Computed values

MnHfO3 [R3c] by r2SCAN+U (remark: without LO-TO splitting) => highest Γ-point phonon frequency 759 cm⁻¹
O₄PaY [C2/m, monoclinic] by r²SCAN (remark: without LO-TO splitting) => highest Γ-point phonon frequency 658 cm⁻¹
Ba₅O₉Sr₂ [I4/mmm, tetragonal] by r²SCAN (remark: without LO-TO splitting) => highest Γ-point phonon frequency 892 cm⁻¹
GeO₆Sr₂Zr [R3̄, rhombohedral] by r²SCAN (remark: without LO-TO splitting) => highest Γ-point phonon frequency 826 cm⁻¹
CuF₃₂Pa₄Tl₁₁ [Cm, monoclinic] by PBE0 (remark: without LO-TO splitting) => highest Γ-point phonon frequency 554 cm⁻¹
Ca3Ga3TaSi2O14 [P321] by HSE06 (remark: without LO-TO splitting) => highest Γ-point phonon frequency 1007 cm⁻¹
O₅Pb₂W [C2/m, monoclinic] by r²SCAN (remark: without LO-TO splitting) => highest Γ-point phonon frequency 946 cm⁻¹ [lab value: highest zone-centre phonon = 923 cm⁻¹ (powder, Raman and infrared spectroscopy)]
Gd₂O₇Zr₂ [Fd3̄m, cubic] by r²SCAN (remark: without LO-TO splitting) => highest Γ-point phonon frequency 769 cm⁻¹
HfO₈Ta₂Zn [P2, monoclinic] by HSE06 (remark: without LO-TO splitting) => highest Γ-point phonon frequency 860 cm⁻¹
perovskite YGaO3 [Pnma] by r²SCAN (remark: without LO-TO splitting) => highest Γ-point phonon frequency 671 cm⁻¹
MoO₅Sr₂ [P1, triclinic] by HSE06 (remark: without LO-TO splitting) => highest Γ-point phonon frequency 911 cm⁻¹
GeHo₂MgO₆ [P2₁/c, monoclinic] by HSE06 (remark: without LO-TO splitting) => highest Γ-point phonon frequency 703 cm⁻¹
La₂O₆Se [C2/c, monoclinic] by HSE06 (remark: without LO-TO splitting) => highest Γ-point phonon frequency 918 cm⁻¹
NiO₂₄Ti₁₁ [Immm, orthorhombic] by r2SCAN+U (remark: without LO-TO splitting) => highest Γ-point phonon frequency 817 cm⁻¹
LaTaO4 [C2/c] by HSEsol (remark: without LO-TO splitting) => highest Γ-point phonon frequency 821 cm⁻¹ [lab value: LaTaO4 (P21/c): highest zone-centre phonon = 832 cm⁻¹ (polycrystal, 97.5% dense, infrared reflectivity fit)]
O₄SnW [P2₁/c, monoclinic] by r²SCAN (remark: without LO-TO splitting) => highest Γ-point phonon frequency 873 cm⁻¹ [lab value: O4SnW (Pnna): highest zone-centre phonon = 778 cm⁻¹ (powder, micro-Raman spectroscopy)]